ilmenite-type ZnTiO3 in R-3, (0001) surface, 4.6 Å film; PBE+U (remark: doubtful: it includes the strain energy of another functional's geometry); surface energy σ: 0.78 J/m2
rhombohedral In<sub>2</sub>PAs (11-20) surface in R-3m, 9.8 Å thick; PET-OMat-S (machine-learned potential); surface energy σ: 0.48 J/m2
orthorhombic NiFe<sub>5</sub> in Cmmm; DFT (PBE); transverse sound velocity v<sub>t</sub> of the polycrystalline aggregate: 3.016 km/s; Debye temperature from elastic wave velocities: 443.1 K
monoclinic CoRh (001) surface in C2/m, 3.9 Å thick; SevenNet-0 (machine-learned potential); surface energy σ: 1.81 J/m2
cubic Ga<sub>3</sub>K in Fm-3m; MACE-MPA-0 (machine-learned potential); cell volume per atom: 23.1 A^3/atom; vs experimental value: Ga3K (I-4m2): volume = 24.30 Å³/atom (diffraction)
La2O2Se in P-3m1, (11-20) surface, 8.1 Å film; DFT (PBEsol); ionization potential (IP): 4.16 eV
monoclinic MoWSi<sub>4</sub> in C2/m; PET-OMAD-S (machine-learned potential); incompressibility: 208 GPa
orthorhombic ScInN<sub>2</sub> in Pmmn; DFT (LDA); cell volume per atom: 11.6 A^3/atom